DFT results

At the GGA-PBEsol level, Ag2CuAu9 (space group C2/m) (+0.75% biaxial strain in the (100) plane) shows an average volume per atom of 16.6 Å^3/atom.
At the HSE level, La6InSe8 (space group Fm-3m) shows an average volume per atom of 29.9 Å^3/atom.
When Mn2GeSe4 (Pnma) is measured, the volume is 23.35 Å³/atom (diffraction). According to LDA, Mn2GeSe4 (space group I-42m) has an average volume per atom of 22.2 Å^3/atom.
According to r²SCAN, cubic Mo$_{3}$Sb (space group Pm$\bar{3}$n, No. 223) has an average volume per atom of 16.5 Å^3/atom.
At the r2SCAN+D3(BJ) level, CdSbO2F (space group P21/m) shows an average volume per atom of 15.3 Å^3/atom.
At the GGA-PBEsol level, rhombohedral V$_{2}$AlC (space group R3m, No. 160) shows an average volume per atom of 11.8 Å^3/atom.
According to GFN1-xTB (tight binding), monoclinic VTi$_{5}$C$_{6}$ (space group C2/m, No. 12) (ε$_{biax}$ = +1.5% in the (100) plane) has an average volume per atom of 9.6 Å^3/atom.
According to GGA-PBEsol, Ti4Cr3C2N5 (space group R3m) has an average volume per atom of 9.0 Å^3/atom.